When FeCo3Au3 in Cm is calculated with MACE-MPA-0 (machine-learned potential) (remark: without LO-TO splitting), the highest zone-center phonon is 207 cm⁻¹.
We ran rMGGAC on TaPtSe₄ in C2/m and found that its density of states within about 0.2 eV of the Fermi level is 0.536 states/eV per atom.
When CuCo in P-3m1 (5 GPa) is calculated with EAM (force field), the volume is 11.1 Å³ per atom.
We ran M06-2X on BiInTe in Pnma (remark: doubtful) and found that its calculated smallest direct gap is 2.828 eV.
When Ti₂InYO₇ in Imma is calculated with GGA-PBEsol, the lowest optical phonon at the zone centre (negative if imaginary) is -132.9 cm⁻¹.
When HgCaPH in R-3m is calculated with MS-B86bl (remark: doubtful: it includes the strain energy of another functional's geometry), the formation energy is -0.44 eV per atom.
When Al₄Ru₅Nb in P4/mmm (3 GPa) is calculated with r²SCAN, the volume is 13.7 Å³ per atom.
We ran MACE-MPA-0 (machine-learned potential) on GaVO₃ in R3c and found that its bulk modulus is 190 GPa.
When chalcopyrite silver aluminum selenide is calculated with MACE-MPA-0 (machine-learned potential), the volume is 25.4 Å³ per atom. Experimentally, it has a volume of 23.83 Å³/atom (diffraction).
When BiNiPdSrSb in P4/nmm is calculated with r²SCAN, the reflectance at 589 nm is 47.73 %, the refractive index at 589 nm is 1.445, the extinction coefficient at 589 nm is 2.254, the refractive index at 193 nm is 1.606 and the extinction coefficient at 193 nm is 1.902.
When C16H8Br8GaS4Se8 in C2/c (-1% uniaxial strain along [001]) is calculated with r2SCAN+D3(BJ), the lattice constant a is 38.42 Å, the lattice constant b is 7.160 Å, the lattice constant c is 12.91 Å, the density is 3.303 g/cm³, the mean distance to the nearest neighbour is 1.565 Å and the shortest distance from C to its first shell of neighbours is 1.089 Å. As measured, C16H8Br8GaS4Se8 (C2/c) has a = 38.506, b = 7.214, c = 13.084 Å (293 K, X-ray diffraction, on the paper's own axes).
When Ga₄As₃Bi in Amm2 (ordered variant in Pm) is calculated with SevenNet-0 (machine-learned potential), the volume is 25.8 Å³ per atom.
When HgAsP in C2 is calculated with r²SCAN, the density of states within about 0.2 eV of the Fermi level is 0.290 states/eV per atom.
When In₂Cu₂Rh₄BC in I4/mmm is calculated with r2SCAN+SOC, the volume is 13.4 Å³ per atom.
We ran LDA on CO₂ (carbon dioxide) in Cmce (2 GPa) and found that its volume is 10.7 Å³ per atom. Experimentally, CO2 (Pa-3) at ambient pressure has a volume of 14.82 Å³/atom (150 K, diffraction).
We ran GGA-PBEsol on Sc₃B₂N₅ in I-4m2 and found that its electron effective mass is 0.66 electron masses.
We ran optB86b-vdW on BiCaSeS in R3m and found that its calculated band gap is 0.00 eV.
We ran GGA-PBEsol on BaCa5O6 in C2/m (+3% biaxial strain in the (001) plane, other dimensions held) and found that its mean in-plane stress, positive in tension is 6.586 GPa.
When C5H3Cl2HgI2N in C2/c is calculated with r2SCAN+D3(BJ)+SOC, the hole mass (harmonic mean over directions) is 1.265 m_e.
We ran HSE on La6LuSe8 in Fm-3m and found that its lowest optical phonon at the zone centre (negative if imaginary) is 65.47 cm⁻¹.
We ran GGA-PBEsol on NbTa₂SbO₁₀ in Pm (ε_biax = +4.5% in the (010) plane, all other strains zero) and found that its calculated smallest direct gap is 2.041 eV.
When Al₃Au₈Mg₄Si in Pm-3m is calculated with SevenNet-l3i5 (machine-learned potential), the elastic constant C11 is 97.72 GPa, the elastic constant C12 is 101.9 GPa and the elastic constant C44 is 7.42 GPa.
We ran GGA-PBEsol on Ga₆PtCa in P4/mmm (+0.5% equibiaxial strain in (001)) and found that its density of states within about 0.2 eV of the Fermi level is 0.282 states/eV per atom, its energy relative to the unstrained cell is 0.099 meV/atom and its mean in-plane stress, positive in tension is 0.397 GPa.
When TaCaO₂ in C2/m (in the CaVO₂ lattice) is calculated with GGA-PBEsol, the mean distance to the nearest neighbour is 2.202 Å and the mean distance from the Ta site to its 6 nearest neighbours is 2.192 Å.
When Nb₂PtTe₆ in C2/m is calculated with r2SCAN+D3(BJ), the volume is 26.4 Å³ per atom.
We ran r²SCAN on Ti₄V₂C₃N₃ in P3m1 (remark: doubtful: two programs disagree under PBEsol) and found that its density of states within about 0.4 eV of the Fermi level is 0.508 states/eV per atom and its largest spin moment on one atom is 0.626 μB.
We ran LDA on Ta₂CoGe₂ in C2/m and found that its density of states within about 0.2 eV of the Fermi level is 0.598 states/eV per atom.
We ran LDA on SbBS in R-3m (remark: doubtful: it includes the strain energy of another functional's geometry) and found that its formation energy is 0.37 eV per atom.
When Mo₂Ti₂WC₅ in R3m (-3.6% equibiaxial strain in (0001)) is calculated with GGA-PBEsol, the volume is 9.7 Å³ per atom.
We ran BEEF-vdW on CaYSeS in R3m and found that its volume is 23.8 Å³ per atom.
We ran PBEsol+SOC on pyrite-type SiP2 in Pa-3 and found that its density of states within about 0.4 eV of the Fermi level is 0.131 states/eV per atom.
We ran r2SCAN+D3(BJ) on C18H12N2Te2 in C2 and found that its density is 2.220 g/cm³, its mean distance to the nearest neighbour is 1.205 Å, its lattice constant a is 18.36 Å, its lattice constant b is 5.806 Å, its lattice constant c is 7.933 Å and its β of the conventional cell is 115.2 °.